Simulation summary

Compound & Symmetry & System & Method & Remark & Atomic volume [A^3/atom] & measured \\
\hline
potassium thallium oxide (KTlO2) & #194 & - & DFT-LDA & - & 15 & - \\
ilmenite-type CaPbO3 & #148 & - & PBE0 & - & 14 & - \\
titanium molybdenum tungsten carbide (Ti2Mo3WC3) & #156 & - & r²SCAN & - & 12 & - \\
BeCd3Te4 & P-43m & - & BEEF-vdW & - & 33 & - \\
zirconium tantalum carbide (Zr2TaC2) & #15 & - & r²SCAN & - & 15 & - \\
ordered Cd0.25Zn0.75S0.75Te0.25 & #156 & -1.5% uniaxial strain parallel to [1-100] & Stillinger-Weber (force field) & - & 23 & - \\
ordered MoS0.5Se1.25Te0.25 & #156 & - & rVV10 & - & 21 & - \\
InOF & #14 & - & HSE & doubtful & 13 & InOF (Fddd): volume = 12.48 Å³/atom (diffraction) \\
Al3PAs2 & #44 & - & GFN1-xTB (tight binding) & - & 22 & - \\
MgAg2SiSe4 & #121 & - & PET-MAD-S 1.6 (machine-learned potential) & - & 25 & - \\
ordered AlAs0.4Sb0.6 & #160 & - & HISS & - & 26 & - \\
CsO3Cl & #160 & - & HSE & - & 21 & volume = 19.67 Å³/atom (298 K, diffraction) \\
ScTi3 & P63/mmc & - & GGA-PBEsol & - & 18 & - \\
lithium yttrium platinum silicide (LiYPtSi) & #216 & - & PET-OMat-S+D3(BJ) (machine-learned potential) & - & 16 & - \\
ordered Mg0.5Cd0.5Te & #26 & - & LDA+U & - & 33 & - \\
cinnabar CdTe & P3121 & - & B1WC & - & 30 & CdTe (F-43m): volume = 34.01 Å³/atom (diffraction) \\
Hf2GaC & R-3m & - & HISS & - & 16 & - \\
tetradymite-type Sb2SeTe2 & R-3m & at 2 GPa & HSE06+D3(BJ) & - & 28 & Sb2SeTe2 (R-3m) at ambient pressure: volume = 30.32 Å³/atom (302 K, diffraction) \\
La-Ni-Zn-Ga compound LaNiZnGa & #160 & - & DFT-LDA & - & 19 & - \\
Zr3CuAu2Ga3Sn3 & P-1 & - & MS-PBEl & - & 19 & - \\
Ti-Cu-Al compound TiCu2Al3 & #6 & - & optPBE-vdW & - & 15 & - \\
Ta-Mn-Ir-Al compound TaMnIrAl & #216 & +1.5% uniaxial strain parallel to [111] & r²SCAN & - & 14 & - \\
1T-HfSe2 & #164 & P = 1 GPa & SCAN+rVV10 & - & 24 & - \\
copper tin antimonide (Cu4SnSb) & #166 & - & HSE & - & 17 & - \\